How well do first-principles methods describe C2H8Co2O8P2 (P21/c)?

### Volume
| source | value | notes |
|---|---|---|
| r2SCAN+rVV10 | 9.1 Å³/atom | calculated |
| measured | 9.31 Å³/atom | 293 K, diffraction |